First-principles data

Task: estimate the GGA-PBEsol result for AlLu2ScO6 (No. 12).
Answer: V/N 11 Å³/atom

Q: What does rMS-RPBEl give for Mg5S2Te3 (No. 119)?
A: The V/N is 30 Å³/atom.

Q: What does MACE-MPA-0+D3(BJ) (machine-learned potential) give for InAcS2 (No. 11) (remark: doubtful: it relaxed to a cell whose proportions differ from the given one's by over 8%)?
A: The V/N is 25 Å³/atom.

Task: estimate the AM05 result for Al5AgNi4 (No. 123).
Answer: V/N 13 Å³/atom

Q: What does r²SCAN give for SrP4 (P21/c)?
A: The V/N is 25 Å³/atom.

Task: estimate the GGA-PBEsol result for SnGe5Si2 (No. 82).
Answer: V/N 23 Å³/atom

Task: estimate the SevenNet-l3i5+D3(BJ) (machine-learned potential) result for wurtzite beryllium monosulfide (No. 186) (under biaxial strain of -0.75% in the (11-20) plane).
Answer: V/N 14 Å³/atom

Task: estimate the vdW-DF3-opt1 result for alpha-iron disilicide.
Answer: V/N 12 Å³/atom
When it is measured, the volume is 12.47 Å³/atom (diffraction).

Task: estimate the DFT-LDA result for ε-indium(II) selenide (No. 187).
Answer: V/N 28 Å³/atom

Task: estimate the BEEF-vdW result for Ba2Zn4AlGaCd2 (Amm2).
Answer: V/N 25 Å³/atom

Task: estimate the MACE-MPA-0 (machine-learned potential) result for Ti6Sn2O (P-3m1).
Answer: V/N 16 Å³/atom

Q: What does BLYP give for Zn3MgS4 (No. 156)?
A: The V/N is 22 Å³/atom.

Task: estimate the r²SCAN result for CoV5 (No. 10).
Answer: V/N 13 Å³/atom

Q: What does B3LYP give for InTaO4 (indium orthotantalate) (No. 216)?
A: The V/N is 30 Å³/atom.
Experimentally, InTaO4 (P2/c) has a volume of 11.98 Å³/atom (diffraction).

Q: What does r²SCAN give for Zn2Sr3Ba (No. 99)?
A: The V/N is 39 Å³/atom.

Q: What does HSE give for CuInAu2Sn2 (R3m)?
A: The V/N is 22 Å³/atom.

Q: What does r²SCAN give for CuAuRb2Se2 (No. 12)?
A: The V/N is 34 Å³/atom.

Task: estimate the mBEEF result for Mg3ZrPd4 (P4/mmm).
Answer: V/N 16 Å³/atom

Task: estimate the r²SCAN result for AlGa2InSb4 (No. 82).
Answer: V/N 30 Å³/atom

Task: estimate the GGA-PBEsol result for gamma-Si3N4 (Fd-3m) (+1% biaxial strain in the (111) plane).
Answer: V/N 8 Å³/atom
Measurements on unstrained Si3N4 (P63/m) find a volume of 10.39 Å³/atom (200 K, diffraction).

Task: estimate the MACE-MPA-0 (machine-learned potential) result for Tl2Li3Br5 (No. 12).
Answer: V/N 29 Å³/atom

Q: What does MACE-MPA-0 (machine-learned potential) give for HgZr5 (No. 123)?
A: The V/N is 23 Å³/atom.

Q: What does r2SCAN+SOC give for CdPt4Ba (No. 216) (under biaxial strain of -1% in the (001) plane)?
A: The V/N is 19 Å³/atom.

Task: estimate the PET-OMat-S (machine-learned potential) result for Ti2Ru4AgAl3 (P4mm).
Answer: V/N 15 Å³/atom